DFT results

Formula & Symmetry & Case & Theory & Remark & Result & experiment \\
\hline
ZrNbN2 & P3m1 & +4.5% shear strain between [11-20] and [1-100] & DFT-PBE & - & calculated E$_{gap}$ 0.00 eV & - \\
Ti$_{3}$Sr$_{2}$BaO$_{9}$ & P4/mmm & (001) in-plane biaxial strain of +1.6% & DFT-PBEsol & - & V/N 12.3 A^3/atom & - \\
NbHf$_{5}$N$_{6}$ & P2/m & - & vdW-DF-cx & - & V/N 11.4 A^3/atom & - \\
gallium selenide (GaSe) & - & atomically thin sheet, uniaxial strain ε$_{xx}$ = -0.8%, x ∥ shortest lattice vector & DFT-PBEsol & - & ΔE vs. the undeformed cell 0.532 meV per atom; in-plane uniaxial stress (+ tensile, − compressive) -0.585 N/m & - \\
η-Sn$_{4}$Au & Ccce & - & DFT-r2SCAN & doubtful: it includes the strain energy of another functional's geometry & formation energy per atom 0.02 eV per atom & Sn4Au (Aea2): formation enthalpy -39.5 kJ/mol, or -0.08188 eV/atom (solution calorimetry) \\
Zr$_{2}$GeSiS$_{2}$ & P$\bar{4}$m2 & (001) in-plane biaxial strain of -1.6% & BLYP & - & ΔE vs. the undeformed cell 7.043 meV per atom; mean in-plane stress σ$_{∥}$ (positive = tensile) -3.713 GPa & - \\
YCuCs$_{2}$Br$_{6}$ & Fm$\bar{3}$m & - & DFT-PBEsol & without LO-TO splitting & top zone-centre optical mode 190 cm^-1 & - \\
Os$_{2}$LuSi$_{2}$ & I4/mmm & - & PET-OMat-S (machine-learned potential) & - & V/N 16.5 A^3/atom & - \\
Al$_{2}$Ba$_{3}$Si$_{2}$ & Immm & - & MS2 & doubtful: it includes the strain energy of another functional's geometry & formation energy per atom -0.41 eV per atom & - \\
AgCoMn2Sb2 & No. 160 & uniaxial strain ∥ [11-20]: -2% & DFT-PBE & - & magnetization M 1.34 Bohr magnetons per atom & - \\
KYPdO3 & Imm2 & - & DFT-PBEsol & - & V/N 13.7 A^3/atom & - \\
21R-silicon carbide & - & (11$\bar{2}$0) in-plane biaxial strain of +0.5% & PBE+D3 & - & V/N 10.6 A^3/atom & unstrained SiC (P3m1): volume 10.34 Å³/atom (diffraction) \\
HgCdBr$_{2}$I$_{2}$ & P$\bar{4}$m2 & (001) in-plane biaxial strain of +3% & HSE06@PBE & - & calculated E$_{gap}$ 2.09 eV & - \\
Cu2SeBr2 & Pmmm & - & r2SCAN+D3(BJ) & - & a 3.733 angstrom; b-axis length 3.828 angstrom; unit-cell parameter c 9.217 angstrom; theoretical density 4.613 g/cc; avg. NN distance r$_{NN}$ 2.352 angstrom; distance from selenium to the closest atom in its first coordination shell 2.357 angstrom & - \\
M'-LuTaO4 & P2/c & +2% uniaxial strain along [010] & DFT-PBEsol & - & calculated E$_{gap}$ 4.06 eV & - \\
NbTaCN & Cm & - & DFT-r2SCAN & - & N(E) within ~0.2 eV of E$_{F}$ 0.513 states/eV per atom; average band velocity magnitude at E$_{F}$ 3.445 10⁵ m/s & - \\
NiIrRu$_{2}$ & P2/m & - & DFT (LDA) & - & V/N 12.7 A^3/atom & - \\
Ir$_{3}$Ru$_{2}$Si$_{10}$ & I4/mmm & - & PET-OMat-S (machine-learned potential) & without LO-TO splitting & top zone-centre optical mode 371 cm^-1 & - \\
bismuth sulfide (Bi$_{2}$S$_{3}$) & - & atomically thin sheet, biaxial in-plane strain ε = -1% & DFT-r2SCAN & - & ΔE vs. the undeformed cell 1.019 meV per atom; average in-plane stress σ$_{2D}$ (+ tensile, − compressive) -0.459 N/m & - \\
Hg$_{2}$CaSb$_{2}$ & I4/mmm & - & DFT (LDA) & doubtful: it relaxed to a cell whose proportions differ from the given one's by over 8% & formation energy per atom -0.27 eV per atom & - \\
Zr$_{2}$MnNaF$_{11}$ & C2/m & - & PBE+U & - & magnetization M 0.33 Bohr magnetons per atom & - \\
Si2GeO6 & C2 & - & rigid-ion Morse (force field) & - & V/N 13.7 A^3/atom & - \\
B2 AuMg & Pm$\bar{3}$m & - & DFT-r2SCAN & - & V/N 17.4 A^3/atom & volume 17.31 Å³/atom (diffraction) \\
cubic ZrO2 & Fm-3m & at 12 GPa & DFT-r2SCAN & without LO-TO splitting & top zone-centre optical mode 611 cm^-1 & ZrO2 (monoclinic, P21/c) at ambient pressure: highest zone-centre phonon 757 cm⁻¹ (highest Raman-active mode, Raman spectroscopy) \\